DFT results

Crystal  Space group  Case  Functional  Remark  Computed band gap [eV]  measured
tetragonal RuCu<sub>8</sub>  I4/mmm, no. 139  -  r²SCAN  -  0.00  -
trigonal Ca<sub>2</sub>GeTe<sub>3</sub>  P-3m1, no. 164  -  r²SCAN  -  1.87  -
gamma-dimagnesium silicate  -  -3.6% biaxial (001) strain at constant perpendicular cell length  optPBE-vdW  -  5.68  unstrained Mg2SiO4 (forsterite, Pnma): band gap 8.4 eV (single crystal)
rhombohedral Se  R-3  at 4 GPa  DD-PBE0  -  1.41  Se (rhombohedral (Se6 rings), R-3) at ambient pressure: band gap 1.9 eV
Sb₂SeSTe  Cc  -  r²SCAN  -  1.25  -
tetragonal Cs<sub>2</sub>TiBr<sub>5</sub>I  I4mm, no. 107  (110) plane strained biaxially by -0.5%  HSE06  -  2.31  -
cubic ZrMoZn<sub>4</sub>  F-43m, no. 216  -  HSE12  -  0.00  -
rhombohedral AuSn<sub>2</sub>  R-3m, no. 166  under +0.75% shear between [11-20] and [0001]  optB88-vdW  -  0.00  unstrained AuSn2 (Pbca): band gap 0 eV (a metal, no gap)
β-beryllia  -  uniaxial ε_[100] = +4.5%, ε<sub>⊥</sub> = 0  LDA  -  7.00  unstrained BeO (wurtzite, P63mc): band gap 10.6 eV
tetragonal ordered LiMg<sub>0.5</sub>Zn<sub>0.5</sub>As  P-4m2, no. 115  -  HSE06  -  1.83  -
trigonal LiBaZnF<sub>6</sub>  P312, no. 149  -  mBEEF  doubtful: a missing or small moment may come from starting with too little spin, or none  0.00  -
Ca3SiO5  P-43m  -  HSE06  -  4.91  -
orthorhombic Zn<sub>3</sub>Si  Cmmm, no. 65  in the Cu<sub>3</sub>Si lattice  HSE06  -  0.00  -
Ni4Zn3Al  I4/mmm  -  HSE03  -  0.00  -
scheelite-type hafnium orthosilicate  I4<sub>1</sub>/a, no. 88  -  r²SCAN  -  5.46  HfSiO4 (amorphous): band gap 6.0 eV
monoclinic strontium disulfide  C2/c, no. 15  -  TASK  -  2.12  SrS2 (C2/c): band gap 2.47 eV (nanostructure, diffuse reflectance)
AuAgCu2  P4/mmm  -  HSE06  -  0.00  -
L12 Pt3Ag  Pm-3m  -1.6% uniaxial strain along [001]  GGA-PBEsol  -  0.00  -
tetragonal Cs<sub>2</sub>MoOBr<sub>5</sub>  I4mm, no. 107  -  PBEsol+DMFT  -  0.53  -
hexagonal YCuAs  P-6m2, no. 187  -  HSE06  -  0.00  -
rhombohedral CaZnAl<sub>2</sub>  R-3m, no. 166  -  HSE06  -  0.00  -
tetragonal NiAu<sub>2</sub>Si  I-4m2, no. 119  -  GGA-PBEsol  -  0.00  -
ZnVAlO4  Imma  -  HISS  doubtful  3.43  -
monoclinic ZnCdInPN<sub>4</sub>  Pc, no. 7  -  r²SCAN  -  1.11  -